DFT results

Crystal  Space group  System  Theory  Mean atomic volume [Å³/atom]  measured
AgP3  I-42d  no spin  r²SCAN+rVV10  19.3  -
MgTeO₃  Pbca, no. 61  -  r²SCAN+rVV10  14.2  -
Cu₂NiWS₆  P2₁, no. 4  -  r²SCAN+rVV10  20.0  -
Ga2SnO3  R-3  -  r²SCAN+rVV10  17.0  -
TaFe₂As₃  P6₃/mcm, no. 193  -  r²SCAN+rVV10  16.3  -
Mn₃FeRe₃F₂₁  Cc, no. 9  -  r²SCAN+U  13.7  -
Au₃Ga₄Al₂  Immm, no. 71  -  r2SCAN  18.5  -
ZnAl₂Se₄  Cm, no. 8  -  r2SCAN  28.9  ZnAl2Se4 (I-4): volume 23.58 Å³/atom (diffraction)
Y₂CuTe₄  Fd3̄m, no. 227  -  r2SCAN  32.2  -
Ni₃Ga₂Ge  P6/mmm, no. 191  -  r2SCAN  13.9  -
AlB2-type TiB2  P6/mmm  -  r2SCAN  8.5  volume 8.55 Å³/atom (diffraction)
YWN₃  Cc, no. 9  -  r2SCAN  19.9  -
CoSbO4  I41md  -  r²SCAN+U  10.8  -
ScIr₅SnB₃  Pmc2₁, no. 26  -  r2SCAN  13.4  -
MnNb₇S₄  P4mm, no. 99  -  r²SCAN+rVV10  16.8  -
Au₂WSiTe₅  P1̄, no. 2  -  r²SCAN+rVV10  28.8  -